According to GGA-PBEsol, FeNiB2 (space group P21/m) has a density of states within about 0.2 eV of the Fermi level of 0.427 states/eV per atom.
At the r²SCAN level, ordered Ta0.5Nb0.5C (space group P-6m2) shows a density of states within about 0.4 eV of the Fermi level of 0.415 states/eV per atom.
At the RPBE level, rock salt NbC(001) surface (13.4 Å film) (remark: doubtful: it includes the strain energy of another functional's geometry) shows a surface energy of 1.16 J/m². In experiments on NbC (Fm-3m), the mean surface energy is 2.35 J/m².
At the GFN1-xTB (tight binding) level, SiC3 (space group Fmm2) shows a volume of 8.7 Å³ per atom.
At the revPBE level, ordered Hg0.5Zn0.5S(11-20) surface (space group P3m1) (7.9 Å film) shows an electron affinity of 4.13 eV.
At the SCAN level, Sn2GeSeTe2 (space group P3m1) (remark: doubtful: it includes the strain energy of another functional's geometry) shows a formation energy of -0.20 eV per atom.
According to GGA-PBEsol, the (100) surface of Ca3Hg2 (space group P4/mbm) (4.2 Å film) has a mean distance to the nearest neighbour of 3.064 Å, a distance between the film's outermost nuclei of 2.781 Å and a shortest distance between two atoms of 3.036 Å.
At the PET-OMat-S (machine-learned potential) level, ordered Hf0.5Ti0.5Ge0.5Si1.5 (space group C2) shows a shear modulus (Hill average) of 88.54 GPa, a Young's modulus (Hill average) of 215.9 GPa, a Poisson's ratio (Hill average) of 0.219, a longitudinal speed of sound in a polycrystal of 6.045 km/s, a transverse speed of sound in a polycrystal of 3.625 km/s and an elastic Debye temperature of 476.4 K.
At the HSE06@PBE level, zinc blende InP(110) surface (8.3 Å film) shows an ionization energy of 5.62 eV. As measured, the (110) surface of InP (F-43m) has an ionisation energy of 5.69 eV ((110) face, photoelectric threshold).
According to GGA-PBEsol, the (110) surface of B2 NiMn (space group Pm-3m) (10.1 Å film) has a surface energy of 2.01 J/m².
At the r²SCAN level, the point defect P_C in Si2CGe (space group P-4m2) (1 in 8) shows a density of states within about 0.4 eV of the Fermi level of 0.087 states/eV per atom.
According to GGA-PBE, hexagonal CdTe(11-20) surface (9.3 Å film) has an electron affinity of 3.85 eV. As measured, CdTe (F-43m) has an electron affinity of 4.28 eV (p-type).
At the r²SCAN level, the point defect Si_Ge in YRh2Ge2 (space group I4/mmm) (10% Si) shows a lattice constant a of 4.102 Å, a lattice constant c of 10.27 Å, a mean distance from the doped site to its 5 nearest neighbours of 2.387 Å and a change in volume per atom of -0.673 %.
At the LDA level, the point defect Va_P[0] (next to 4 Al) in ordered Ga0.5Al0.5P (space group P-4m2) (32-atom cell) shows a net spin moment of the cell of 0.997 μB and a largest spin moment on one atom of 0.042 μB.
At the MS2 level, the (001) surface of TaVO5 (space group P21/m) (12.4 Å film) shows an electron affinity of 5.24 eV.
At the GGA-PBE level, the (11-20) surface of Si3C (space group R3m) (5.1 Å film) shows a density of states within about 0.2 eV of the Fermi level of 0.384 states/eV per atom.
According to WC, the (11-20) surface of Ga3PAsSb (space group P3m1) (8.2 Å film) has an electron affinity of 3.98 eV.
According to SCAN, the point defect Ba_Rb in vacancy-ordered double perovskite Rb2SnBr6 (1 in 8) has a theoretical widest gap near the Fermi level of 2.433 eV and a theoretical gap between filled and empty levels of 0.000 eV.
According to HSE06@PBE, 2H-SiC(10-10) surface (space group P6_3mc) (10.7 Å film, hydrogen-capped) has an electron affinity of 1.78 eV.
At the GGA-PBEsol level, the point defect P_As (site 1 of 8) in ordered In0.25Ga0.75As (space group Cm) (1 in 24) shows a substitution energy of -0.08 eV.
At the GGA-PBEsol level, InAlGaAs3(110) surface (space group C222_1) (16.5 Å film) shows a theoretical smallest direct gap of 0.378 eV.
According to r²SCAN, HfMoCN (space group P3m1) has a lattice constant a of 2.991 Å and a lattice constant c of 5.753 Å.
According to GGA-PBEsol, a sheet of Pt2SeS3 has a mean distance to the nearest neighbour of 2.394 Å, a height between the outermost atoms of 2.599 Å, a lattice constant a of 3.571 Å, a lattice constant b of 6.189 Å, a mean distance from S to its 3 nearest neighbours of 2.384 Å and a mean distance from Se to its 3 nearest neighbours of 2.481 Å.
According to RPBE, ordered TiTa0.5Nb0.5Ni2Al4 (space group Fmm2) has a volume of 15.0 Å³ per atom.